1. Al2 Ge2 Mg1 Sr1 [No. 164]: PET-OMAD-S (machine-learned potential) volume 20.9 Å³ per atom
2. Li2 O1 [No. 225]: r²SCAN volume 8.0 Å³ per atom; vs experiment: volume 8.18 Å³/atom (diffraction)
3. Sr2GeO4 [I4/mmm]: rigid-ion Morse (force field) volume 13.1 Å³ per atom
4. MnHgSeTe [P3m1]: PBEsol (remark: not the ground state) volume 29.2 Å³ per atom
5. Al2 Ga1 Sb3 [No. 119], under an applied pressure of 0.5 GPa: PBEsol+D3 volume 28.6 Å³ per atom
6. 1T-HfSe2 [No. 164], under uniaxial strain of +0.8% in the [1-100] direction: PET-MAD-S 1.6+D3(BJ) (machine-learned potential) volume 25.2 Å³ per atom
7. In4 P5 Y1 [No. 119]: PBEsol volume 26.4 Å³ per atom
8. Zr2Ir3Cd2 [R-3m]: HSE06 volume 18.8 Å³ per atom